Computed values

compound	symmetry	system	theory	remark	result	measured
stannite-type Cu₂GeSe₄Zn	-	+2% biaxial strain in the (001) plane	MACE-MPA-0 (machine-learned potential)	-	strain energy per atom 3.562 meV/atom; average in-plane stress (tensile positive) 1.241 GPa	-
orthorhombic O₃PbZr	Amm2	-	AM05	doubtful: it includes the strain energy of another functional's geometry	formation energy -2.53 eV per atom	-
trigonal C₃Sn₂Ti	P3m1	-	DFT-PBEsol	-	formation energy 1.07 eV per atom	-
Ag2CO3	P21/m	-	DFT-PBEsol	-	lowest Γ-point phonon frequency excluding acoustic modes (imaginary reported as negative) 17.29 cm^-1	-
trigonal HfS₄Sn	P-3m1	-	DFT (LDA)	-	hole effective mass (harmonic mean over directions) 0.666 mₑ	-
rhombohedral Mg₆O₇Zn	R-3m	-	DFT-HSE06	-	calculated lowest direct band-gap energy E_dir 5.376 eV	-
B1 CSi	-	+1% biaxial strain in the (001) plane	DFT-PBEsol	-	crystallographic density Dx 4.002 g/cm³; mean nearest-neighbour (NN) spacing 2.002 Å; minimum distance from C to its nearest neighbors 2.002 Å; maximum first-shell bond length around carbon 2.039 Å; strain perpendicular to the (001) plane -0.839 %	unstrained CSi (4-layer polytype, P63mc): density = 3.21 g/cm³ (ceramic, sintered, mixed 4H/6H, powder with 0.6 wt% O)
SeZn	-	+3.6% biaxial strain in the (001) plane, other dimensions held	GW (G0W0 from PBEsol)	-	calculated energy gap 1.86 eV	unstrained SeZn (F-43m): band gap = 2.7 eV (bulk)
Ti2CN	P4/mmm	-	DFT-PBEsol	without LO-TO splitting	ω_max(Γ) 614 cm^-1	-
orthorhombic CoMnNiPd	Pmm2	-3% biaxial strain in the (001) plane, other dimensions held	WC	-	average DOS within approximately ±0.2 eV of the Fermi level 0.899 states/eV per atom; mean magnitude of the group velocity on the Fermi surface 2.496 10⁵ m/s; spin polarization around the Fermi energy -32.60 %; max. atomic spin moment ms 3.215 μ_B	-
tetragonal O₄SiZr	P4/nbm	+1.5% shear strain between [100] and [001]	DFT-PBEsol	doubtful	electron effective mass 1.94 mₑ	-
hexagonal GeSiTi₂	P-6m2	-0.8% biaxial strain in the (0001) plane	DFT-r2SCAN	doubtful	average DOS within approximately ±0.2 eV of the Fermi level 0.338 states/eV per atom	-
monoclinic BaOSe	Cc	-	DFT-PBEsol	-	formation energy -1.72 eV per atom	-
orthorhombic C₂GeSi₃	Cmc2₁	-	PET-MAD-S 1.6 (machine-learned potential)	-	mean atomic volume 13.1 Å³ per atom	-
tetragonal BiNaO₆Sn₂	P4mm	-	DFT-PBE	-	electron effective mass 0.26 mₑ	-
monoclinic N₄NbO₄Ta₃	Cm	-	WC	doubtful: it includes the strain energy of another functional's geometry	formation energy -1.93 eV per atom	-
trigonal CdSe₆Zn₅	P3m1	-	PW91	-	calculated energy gap 0.88 eV	CdSe6Zn5 (alloy, F-43m): band gap = 2.43 eV (295 K, free-exciton photoluminescence)
rhombohedral CrO₃Ru	R3c	-	PBEsol+U	not the ground state	max. atomic spin moment ms 2.395 μ_B	-
orthorhombic MoN₆Nb₅	Amm2	-1% uniaxial strain along [010]	PET-OMAD-S (machine-learned potential)	-	strain energy per atom 1.266 meV/atom; σ_uniaxial (tensile > 0) -4.049 GPa	-
rhombohedral Ta₆Ti	R-3	-	EAM (force field)	-	incompressibility 173 GPa	-
rhombohedral BiFeO₃	R3c	+1.5% biaxial strain in the (0001) plane	DFT-PBE	-	max. atomic spin moment ms 3.714 μ_B; strain energy per atom 4.480 meV/atom; average in-plane stress (tensile positive) 3.943 GPa	unstrained BiFeO3 (perovskite, R3c): ordered moment = 3.7 μB (for Fe, neutron diffraction)
orthorhombic Mo₂NbS₈Ta	Imm2	+1% biaxial strain in the (010) plane	rev-vdW-DF2	doubtful	average DOS within approximately ±0.4 eV of the Fermi level 0.348 states/eV per atom	-
tetragonal NiTi₂	I4/mcm	-	DFT-PBEsol	-	average DOS within approximately ±0.2 eV of the Fermi level 1.505 states/eV per atom	-
monoclinic HMoTi	Cm	-	MACE-MPA-0 (machine-learned potential)	without LO-TO splitting	ω_max(Γ) 1472 cm^-1	-